CrVW in I4mm, no. 107
functional: DFT (r2SCAN)
remark: without LO-TO splitting
ω$_{max}$(Γ): 345 cm-1

AuSn$_2$ in R$\bar{3}$m, no. 166
functional: optB88-vdW
DOS near E$_F$ (about ±0.2 eV): 0.537 states/eV per atom
average v$_F$: 9.038 10⁵ m/s

N$_2$SrTa in R$\bar{3}$m, no. 166
functional: DFT (r2SCAN)
min. optical phonon freq. at Γ (imag. as negative): 106.9 cm-1

CdSe in P4$_2$/mnm, no. 136, constrained to the CdS lattice
functional: MVS
calculated smallest valence-to-conduction band gap at the same k-point: 2.396 eV
expt.: unstrained CdSe (α, P63mc): band gap 1.74 eV (298 K)

CdCl$_6$In$_2$Pb in R3, no. 146
functional: DFT (PBEsol)
atomic volume: 29.8 A^3/atom

PtTe in P6$_3$/mmc, no. 194
functional: HISS
remark: without LO-TO splitting
ω$_{max}$(Γ): 155 cm-1
expt.: PtTe (R-3m): highest zone-centre phonon 185.1 cm⁻¹ (film, Raman)

AgPF4 in P4/mmm
functional: DFT (r2SCAN)
atomic volume: 12.5 A^3/atom

BiMg$_2$Rb$_2$Sb in P4mm, no. 99
functional: DFT (PBEsol)
C13: 12.26 GPa
C33: 29.68 GPa
C44: 9.32 GPa
Hill-averaged Poisson ratio: 0.241
v$_L$ (polycrystal): 2.941 km s⁻¹
speed of sound (shear waves, polycrystal): 1.717 km s⁻¹

VRuIrGa in F-43m, at 4.5 GPa
functional: PBEsol+DMFT
long-time d-shell moment in the paramagnet (maximum over sites): 0.806 μ_B
largest unscreened (instantaneous) d-shell local moment: 1.934 μ_B
quasiparticle mass enhancement factor m*/m$_b$: 1.690

HfSnSSe3 in P3m1, at 2 GPa
functional: rev-vdW-DF2
atomic volume: 23.5 A^3/atom

Ge$_6$SiSn in I$\bar{4}$, no. 82, +2% (001) biaxial strain
functional: DFT (r2SCAN)
strain energy: 7.453 meV/atom
direction-averaged in-plane stress σ$_{ip}$ (positive for tension): 2.433 GPa

HfP$_2$ in P6/mmm, no. 191
functional: RPA@r2SCAN
ΔE$_f$: -0.11 eV atom⁻¹

BeTe$_2$Zn in P3m1, no. 156, -0.75% (0001) biaxial strain
functional: DFT (PBEsol)
atomic volume: 24.7 A^3/atom

Ga$_2$NiZr$_6$ in P$\bar{6}$2m, no. 189, under 2 GPa
functional: hybrid DFT (HSE06)
atomic volume: 19.6 A^3/atom

GeHgRb$_2$Se$_4$ in I$\bar{4}$2m, no. 121
functional: DFT (PBEsol)
min. optical phonon freq. at Γ (imag. as negative): 36.28 cm-1

KNaAl2Si2 in P4mm
functional: rSCAN
remark: doubtful: it includes the strain energy of another functional's geometry
ΔE$_f$: -0.14 eV atom⁻¹

AuCaLi in Imm2, no. 44
functional: hybrid DFT (HSE06)
remark: without LO-TO splitting
ω$_{max}$(Γ): 360 cm-1

BeCl$_3$Rb in Cmc2$_1$, no. 36, +1.6% [001] uniaxial strain
functional: DFT (r2SCAN)
unit-cell parameter a: 6.898 Å
c-axis length: 5.851 Å
ρ$_{calc}$: 2.450 g cm⁻³
mean distance to the closest neighbouring atom: 2.275 Å
d$_{min}$(Rb–first shell): 3.367 Å
largest Rb–ligand distance in the first coordination shell: 3.871 Å

Al$_4$InSb$_5$ in I$\bar{4}$m2, no. 119, -0.8% (001) biaxial strain
functional: DFT (r2SCAN)
min. optical phonon freq. at Γ (imag. as negative): 42.45 cm-1
mean high-frequency relative permittivity: 10.86
mean long-wavelength refractive index: 3.295

BrF$_3$I$_4$ in Imm2, no. 44
functional: rVV10
CBM effective mass: 0.43 mₑ

Al$_3$AsIn$_2$Sb$_4$ in R3m, no. 160
functional: PET-OMAD-S (machine-learned potential)
remark: without LO-TO splitting
ω$_{max}$(Γ): 346 cm-1

BaCdO2 in R-3m
functional: mBJ
remark: doubtful
directional harmonic mean hole mass ⟨1/m$_h$*⟩⁻¹: 1.047 mₑ

Pb$_5$S$_3$Se$_2$ in C2/m, no. 12
functional: PET-OMAD-S (machine-learned potential)
modulus of rigidity (Hill average): 24.46 GPa
Hill Young's modulus E$_H$: 63.27 GPa
Hill-averaged Poisson ratio: 0.293
v$_L$ (polycrystal): 3.234 km s⁻¹
speed of sound (shear waves, polycrystal): 1.749 km s⁻¹
Debye characteristic temperature from elastic data: 194.2 K

defect stannite Ga$_2$Se$_4$Zn in I$\bar{4}$2m, no. 121
functional: r2SCAN+rVV10
ΔE$_f$: -0.75 eV atom⁻¹